{"compound": "orthorhombic HfZrCN", "space_group": "Pmn2₁", "system": "(100) facet, 4.8 Å slab", "method": "GGA-PBE", "work function [eV]": 3.42}
{"compound": "tetragonal ordered Hg₀.₅Zn₀.₅Te", "space_group": "P4̄m2", "method": "Stillinger-Weber (force field)", "G_VRH [GPa]": 16.65, "Young's modulus E in the Hill approximation [GPa]": 44.67, "C11 [GPa]": 75.88, "C12 [GPa]": 30.47, "C13 [GPa]": 37.06, "C33 [GPa]": 63.31}
{"compound": "trigonal ordered Mg₀.₂₅Zn₀.₇₅O", "space_group": "P3m1", "system": "N incorporated on the O sublattice (site 1 of 4), 1/16 substitution", "method": "HSE", "computed widest DOS gap near the Fermi level E_F [eV]": 1.533, "computed electronic gap between occupied and empty levels [eV]": 0.000, "maximum site-projected spin moment [Bohr magnetons]": 0.455, "experiment": "Mg0.25Zn0.75O (alloy, P63mc): band gap = 3.83 eV (film, optical absorption)"}
{"compound": "geikielite (MgTiO3)", "space_group": "R-3", "method": "GGA-PBE", "volume per atom [Å³ per atom]": 10.5, "experiment": "volume = 10.25 Å³/atom (diffraction)"}